{"compound": "lead dibromide", "space_group": "P-62m", "method": "HSEsol", "formation energy from the elements [eV/atom]": -0.94, "observed": "PbBr2 (orthorhombic, Pnma): formation enthalpy = -278.7 kJ/mol (298 K)"}
{"compound": "HoCu3Fe4O12", "space_group": "Im-3", "method": "r2SCAN linear response, Monte Carlo", "antiferromagnetic ordering temperature T_N from linear-response exchange parameters [K]": 613}
{"compound": "cadmium metagermanate", "space_group": "C2/c", "method": "HSE", "net magnetization [Bohr magnetons per atom]": 0.00}
{"compound": "NaSbSe2", "space_group": "C2/c", "method": "GGA-PBE", "D_calc [g/cc]": 4.50, "energy relative to competing phases [meV/atom]": -52, "cohesive energy of the solid [eV/atom]": 2.91, "observed": "NaSbSe2 (β, NaCl type, high-temperature modification, Fm-3m): density = 4.68 g/cm³ (directly measured, not X-ray density)"}
{"compound": "GdNbB4", "space_group": "P6/mmm", "method": "r²SCAN", "D_calc [g/cc]": 7.70, "cohesive energy of the solid [eV/atom]": 6.62, "density of states at the Fermi energy [per eV per atom]": 0.15}
{"compound": "β-AgVO3", "space_group": "Cm", "method": "r²SCAN", "formation energy from the elements [eV/atom]": -1.85}
{"compound": "skutterudite iridium triphosphide", "method": "r²SCAN", "volume [Å³/atom]": 16.3}
{"compound": "Ni20Si3B6", "space_group": "Fm-3m", "method": "r²SCAN", "D_calc [g/cc]": 7.98, "energy relative to competing phases [meV/atom]": 26, "cohesive energy of the solid [eV/atom]": 5.30, "density of states at the Fermi energy [per eV per atom]": 0.58}
{"compound": "AgRb2O2", "space_group": "Immm", "method": "r²SCAN", "volume [Å³/atom]": 19.0}
{"compound": "LuU2N3", "space_group": "I4/mmm", "method": "r²SCAN", "formation energy from the elements [eV/atom]": -1.68}
{"compound": "Al4O3(BO3)2", "space_group": "P-3c1", "method": "r²SCAN", "net magnetization [Bohr magnetons per atom]": 0.00}
{"compound": "LiSiON", "space_group": "Pca21", "method": "GGA-PBE", "formation energy from the elements [eV/atom]": -1.84}
{"compound": "AlBN2", "space_group": "P21/c", "method": "r²SCAN", "volume [Å³/atom]": 9.6}
{"compound": "EuCdPH", "space_group": "R-3m", "method": "r²SCAN", "highest magnetic moment on any atom [Bohr magnetons]": 6.63, "μ_0M_s [T]": 1.00, "magnitude of the spin polarisation of the Fermi-level density of states [%]": 100, "energy by which FM order is favored over the best competing order [meV per magnetic atom]": 5}
{"compound": "Re3S2Cl5", "space_group": "I-4", "method": "GGA-PBE", "D_calc [g/cc]": 3.77, "energy relative to competing phases [meV/atom]": 29, "cohesive energy of the solid [eV/atom]": 4.35}
{"compound": "CoFeMn", "space_group": "Pnma", "method": "GGA-PBE", "formation energy from the elements [eV/atom]": 0.07}
{"compound": "MnKAs", "space_group": "P4/nmm", "method": "r²SCAN", "highest magnetic moment on any atom [Bohr magnetons]": 4.09, "μ_0M_s [T]": 0.00, "energy by which FM order is favored over the best competing order [meV per magnetic atom]": -369, "observed": "ordered moment = 4.03 μB (powder, for Mn, 14 K, neutron diffraction)"}
{"compound": "Al2FeMn", "space_group": "I4/mmm", "method": "r²SCAN", "net magnetization [Bohr magnetons per atom]": 0.00, "observed": "Al2FeMn (alloy, Pm-3m): saturation moment per atom = 0.44 μB (2 K, SQUID)"}
{"compound": "WTiSrO6", "space_group": "F-43m", "method": "HSE", "calculated band gap [eV]": 2.54}
{"compound": "Pd2Lu7Te2", "space_group": "Imm2", "method": "GGA-PBE", "volume [Å³/atom]": 25.8, "observed": "volume = 25.34 Å³/atom (diffraction)"}
{"compound": "Nb4Fe7Ge6", "space_group": "Im-3m", "method": "GGA-PBEsol", "D_calc [g/cc]": 8.92, "density of states at the Fermi energy [per eV per atom]": 0.51}
{"compound": "TlPd2Y", "space_group": "Fm-3m", "method": "r²SCAN", "formation energy from the elements [eV/atom]": -0.69}
{"compound": "SnHgSrBa", "space_group": "F-43m", "method": "r²SCAN", "D_calc [g/cc]": 6.42, "energy relative to competing phases [meV/atom]": 6, "cohesive energy of the solid [eV/atom]": 2.63}
{"compound": "NaGe2N3", "space_group": "Cmc21", "method": "DD-r2SCANH with spin-orbit coupling", "calculated band gap [eV]": 4.24}